La2IrAu3Ga4 (space group #99) / r²SCAN / bulk modulus 108 GPa
Re2O5F (space group Cmmm) / r²SCAN / bulk modulus 233 GPa
RbIn3Te4 (space group P4/mcc) / r2SCAN+rVV10 / bulk modulus 24 GPa
Li2PtAl (space group #216) / r²SCAN / bulk modulus 92 GPa
TaRhGe (space group #62) / r²SCAN / bulk modulus 237 GPa
VCo3B6 (space group Amm2) / r²SCAN / bulk modulus 295 GPa
NbMnSi (space group #189) / r²SCAN / bulk modulus 156 GPa
B2 LuMg (space group #221) / r²SCAN / bulk modulus 48 GPa
CdIr2Se4 (space group Fd-3m), no spin / r²SCAN / bulk modulus 99 GPa
Th2H2Se (space group #164) / r²SCAN / bulk modulus 98 GPa
MgCrB4 (space group #191) / r²SCAN / bulk modulus 175 GPa
Tl3LuV2O8 (space group P-3m1) / r2SCAN+rVV10 / bulk modulus 60 GPa
LiCaN (space group #194) / r²SCAN / bulk modulus 88 GPa
chalcopyrite AgInTe2 / r2SCAN+rVV10 / bulk modulus 45 GPa [experimental value: bulk modulus 34.01 GPa (powder)]
YNi4Si (space group #65) / r²SCAN / bulk modulus 169 GPa
TlCu4Br5 (space group P3m1) / r2SCAN+rVV10 / bulk modulus 42 GPa